First-principles data

Task: estimate the PBE result for LiBaBi (space group P-6m2).
Answer: volume 34.2 Å³ per atom

In the lab, K2PdF6 (P-3m1) shows a volume of 14.68 Å³/atom (diffraction).
Task: estimate the SevenNet-0+D3(BJ) (machine-learned potential) result for K2PdF6 (space group Fm-3m).
Answer: volume 15.9 Å³ per atom

Task: estimate the PET-OMat-S (machine-learned potential) result for K2AgTlF6 (space group Fm-3m).
Answer: volume 19.0 Å³ per atom

Task: estimate the MACE-MPA-0 (machine-learned potential) result for ordered In₀.₆Ga₀.₄Sb (space group #160) (-3% biaxial strain in the (0001) plane).
Answer: volume 32.2 Å³ per atom

Q: What does PBE give for iron cobalt nitride (Fe₂Co₂N) (space group #123) (-3.6% biaxial strain in the (001) plane)?
A: The volume is 10.0 Å³ per atom.

As measured, GaAs (F-43m) has a volume of 22.59 Å³/atom (diffraction).
Q: What does GFN1-xTB (tight binding) give for zinc-blende GaAs (space group F-43m)?
A: The volume is 24.1 Å³ per atom.

Q: What does r²SCAN+D3(BJ) give for ordered GaSe₀.₅S₀.₅ (space group #156)?
A: The volume is 23.0 Å³ per atom.

In the lab, HfN (Fm-3m) shows a volume of 11.53 Å³/atom (diffraction).
Task: estimate the PBE result for WC-type hafnium mononitride.
Answer: volume 12.0 Å³ per atom

Q: What does MACE-MPA-0 (machine-learned potential) give for lithium lead zirconium selenide (Li₂PbZrSe₄) (space group #25) (at 2 GPa)?
A: The volume is 23.1 Å³ per atom.

Task: estimate the SevenNet-0 (machine-learned potential) result for rubidium cadmium tribromide (space group #194).
Answer: volume 35.5 Å³ per atom

Measurements on unstrained Co2Al5 (P63/mmc) find a volume of 13.67 Å³/atom (diffraction).
Task: estimate the r2SCAN result for Co2Al5 (space group P63/mmc) (-1.5% biaxial strain in the (0001) plane).
Answer: volume 13.1 Å³ per atom

Task: estimate the MACE-MPA-0 (machine-learned potential) result for SnGe₂SiO₈ (space group #47) (-0.75% biaxial strain in the (001) plane).
Answer: volume 9.9 Å³ per atom

Experiment gives TaVO5 (Pnma) a volume of 16.19 Å³/atom (diffraction).
Task: estimate the rev-vdW-DF2 result for tantalum vanadium oxide (TaVO₅) (space group #107).
Answer: volume 17.0 Å³ per atom

Task: estimate the PBEsol result for ordered In₀.₈Ga₀.₂P (space group #44) (+3% uniaxial strain along [001]).
Answer: volume 24.5 Å³ per atom

Measurements on CuSe (P63/mmc) find a volume of 19.31 Å³/atom (diffraction).
Task: estimate the LDA result for copper monoselenide (space group #131).
Answer: volume 20.1 Å³ per atom

Q: What does PET-MAD-S 1.6+D3(BJ) (machine-learned potential) give for WSSe (space group #187) (-2.4% biaxial strain in the (0001) plane)?
A: The volume is 18.6 Å³ per atom.